Computed values

hcp Pd; PBEsol; volume: 14.6 Å³ per atom [observed: Pd (Fm-3m): volume = 14.75 Å³/atom (diffraction)]